Compound & Symmetry & Case & Functional & Remark & Result & experimental value \\
\hline
CrB-type NiB & - & - & GGA-PBEsol & - & unit-cell parameter a 2.891 Å; lattice constant b 7.305 Å; c 2.970 Å; calculated density 7.361 g/cm^3; average distance from each atom to its closest neighbor 1.935 Å; min. B–1NN distance 1.788 Å & a = 2.925, b = 7.396, c = 2.966 Å (diffraction, on the paper's own axes), density 7.13 g/cm³ (CrB type) \\
PbBi2RuO6 & Pmm2 & at 8 GPa & r²SCAN & - & unit-cell parameter a 3.780 Å; lattice constant b 6.878 Å; c 5.562 Å; calculated density 9.442 g/cm^3; average distance from each atom to its closest neighbor 2.060 Å; min. Ru–1NN distance 1.807 Å & - \\
Ba3CdSn4O12 & Pmm2 & - & HSE06@PBE & - & calculated lowest direct bandgap 2.596 eV & - \\
In2GaAlO6 & R3 & +0.8% biaxial strain in the (0001) plane & HSE06@PBE & - & calculated lowest direct bandgap 3.452 eV & - \\
orthorhombic In4Au & #68 & - & TPSS & - & DOS near E_F (about ±0.2 eV) 0.391 states/eV per atom & - \\
tetragonal PtCo2Fe3 & #123 & - & GGA-PBE & - & net spin moment 2.03 μ_B/atom & - \\
cubic MnRb2F6 & #225 & +0.8% (111) biaxial strain & r²SCAN & - & maximum spin magnetic moment on a single atom 2.788 μ_B & - \\
2H-SnS2 & P-3m1 & -2.4% biaxial strain in the (0001) plane & GW (G₀W₀@PBE) & - & calculated lowest direct bandgap 2.740 eV & unstrained SnS2 (P-3m1): smallest direct gap 2.88 eV (optical measurement) \\
NbSiC2 & P3m1 & - & MS2 & - & DOS near E_F (about ±0.4 eV) 0.395 states/eV per atom & - \\
InScO3 & P63/mmc & - & GGA-PBE & doubtful & hole conductivity effective mass (directional harmonic mean) 0.716 m_e & - \\
trigonal Mo2W2S7Te & #156 & - & PET-OMAD-S+D3(BJ) (machine-learned potential) & - & lowest zone-center optical phonon frequency (negative if imaginary) 22.74 1/cm & - \\
pyrite-type CdS2 & - & - & rSCAN & - & volume per atom 21.3 Å3/atom & - \\
tetragonal SrSbSe2F & #129 & -1.2% (001) biaxial strain & revPBE+D3(BJ) & - & volume per atom 23.3 Å3/atom & - \\
Zn2SSe & P-4m2 & - & PET-OMAD-S+D3(BJ) (machine-learned potential) & - & volume per atom 20.1 Å3/atom & - \\
tetragonal NaSb2NbO6 & #99 & at p = 1 GPa & rev-vdW-DF2 & - & hole conductivity effective mass (directional harmonic mean) 1.077 m_e & - \\
BiSbTe3 & R-3m & +3% uniaxial strain along [1-100], other dimensions held & PBE+D3(BJ) & - & average distance from each atom to its closest neighbor 3.081 Å; min. Sb–1NN distance 3.026 Å; longest Sb–neighbour distance in the first coordination sphere 3.197 Å & - \\
orthorhombic Ni3Cr2B6 & #38 & - & GGA-PBE & - & formation enthalpy -0.33 eV atom⁻¹ & - \\
rhombohedral CoRuMo2Ta4 & #166 & - & GGA-PBE & doubtful: it includes the strain energy of another functional's geometry & formation enthalpy -0.23 eV atom⁻¹ & - \\
orthorhombic Mo3TaS6Se2 & #44 & -1% uniaxial strain parallel to [100] & PBE+D3(BJ) & - & longest S–neighbour distance in the first coordination sphere 2.447 Å; avg. transverse strain ε_T 0.172 % & - \\
trigonal GaIn2AsSb2 & #156 & at p = 3 GPa & GGA-PBE & without LO-TO splitting & highest phonon wavenumber at q = 0 (without LO–TO splitting) 216 1/cm & - \\
hexagonal Al2SeS & #186 & - & PBEsol+D3 & - & volume per atom 22.7 Å3/atom & - \\
tetragonal VRb3Se4 & #121 & - & GGA-PBE & doubtful & hole conductivity effective mass (directional harmonic mean) 2.888 m_e & - \\
chalcopyrite CdSiAs2 & #122 & +4.5% (001) biaxial strain & GGA-PBE & - & volume per atom 25.5 Å3/atom & - \\
W6ZnSiSe6 & P-6 & - & GGA-PBE & - & volume per atom 19.6 Å3/atom & - \\